Q: What does DFT-r2SCAN give for orthorhombic germanous oxide (GeO) [P212121, No. 19]?
A: The incompressibility is 30 GPa.

Q: What does r2SCAN+rVV10 give for monoclinic MgSb2Se4 [C2/m, No. 12]?
A: The incompressibility is 28 GPa.

Q: What does DFT-r2SCAN give for orthorhombic Y2AuSe [Cmcm, No. 63]?
A: The incompressibility is 84 GPa.

Task: estimate the r2SCAN+rVV10 result for rhombohedral Cs3CuS2 [R-3c, No. 167].
Answer: incompressibility 19 GPa

Q: What does r2SCAN+rVV10 give for Tl2Zn3F8 [R-3m]?
A: The incompressibility is 42 GPa.

Task: estimate the r2SCAN+rVV10 result for K5Br4Cl [R-3m].
Answer: incompressibility 18 GPa

Q: What does DFT-r2SCAN give for Ti2Pd9Bi [P4/mmm]?
A: The incompressibility is 170 GPa.

Q: What does DFT-r2SCAN give for tetragonal Ir4Al [I4/m, No. 87]?
A: The incompressibility is 310 GPa.

Q: What does r2SCAN+U give for tetragonal lithium chromium titanium oxide (LiCrTiO4) [P4322, No. 95]?
A: The incompressibility is 137 GPa.

Q: What does r2SCAN+rVV10 give for orthorhombic Sr2PdO3 [Immm, No. 71]?
A: The incompressibility is 114 GPa.

Q: What does DFT-r2SCAN give for β-manganese(II) orthogermanate?
A: The incompressibility is 160 GPa.
Experiment gives Mn2GeO4 (olivine, Pnma) a bulk modulus of 123 GPa (powder, 300 K, high-pressure synchrotron x-ray diffraction).

Q: What does r2SCAN+U give for monoclinic Cr(SO4)F [C2/c, No. 15]?
A: The incompressibility is 74 GPa.